1. CoCuGa3 (space group P-3m1): r²SCAN V/N 14.0 A^3/atom
2. MnP-type FeP, treated as non-magnetic: r²SCAN V/N 11.1 A^3/atom [observed: FeP (Pnma): volume 11.80 Å³/atom (diffraction)]
3. ZnSnP14 (space group Pnma): r²SCAN V/N 21.2 A^3/atom
4. Ta2Se2S (space group R3m): r2SCAN+rVV10 V/N 19.1 A^3/atom